Computed values

Crystal; Symmetry; System; Theory; Result; measured
Cu3SmBa2O7; Pmmm; -1% equibiaxial strain in (001); PBEsol; "longest distance from Sm to its first shell of neighbours 2.407 Å; strain normal to the (001) plane 0.861 %"; -
ordered In1.5Ga0.5S3; R3; -; revTPSS; electron effective mass 0.08 electron masses; -
MnP-type NiSi; Pnma; at 5 GPa; PET-OMAD-S (machine-learned potential); lowest optical phonon at the zone centre (negative if imaginary) 160.7 cm⁻¹; -
cubic AlLaO3; Pm-3m; +1% equibiaxial strain in (001); PET-OMat-S (machine-learned potential); volume 11.2 Å³ per atom; unstrained AlLaO3 (Pm-3m): volume = 11.11 Å³/atom (diffraction)
V4Pb3Ba3S16; C2/m; -; PBEsol; electron effective mass 0.95 electron masses; -
Ba3Ge2; P43212; -; PBEsol; lowest optical phonon at the zone centre (negative if imaginary) 29.01 cm⁻¹; -
LiBeBi; P4/nmm; -; PET-OMat-S (machine-learned potential); formation energy -0.02 eV per atom; -
SiC; P63mc; +1.6% biaxial strain in the (0001) plane, other dimensions held; PBE; calculated band gap 1.92 eV; unstrained SiC (6H, P63mc): band gap = 2.86 eV (298 K, indirect)
CuP2BiSe6; P-31c; -; MACE-MPA-0+D3(BJ) (machine-learned potential); volume 24.3 Å³ per atom; volume = 24.57 Å³/atom (293 K, diffraction)
MnCo2Fe; Pmmm; -; PBEsol; "density of states within about 0.2 eV of the Fermi level 1.281 states/eV per atom; mean Fermi velocity 2.544 10⁵ m/s; spin polarisation near the Fermi level 20.97 %; largest spin moment on one atom 1.873 μB"; -
cubic Rb2Te; -; -; rSCAN; volume 52.3 Å³ per atom; -
B2NP; P3m1; -; GFN1-xTB (tight binding); calculated smallest direct gap 1.177 eV; -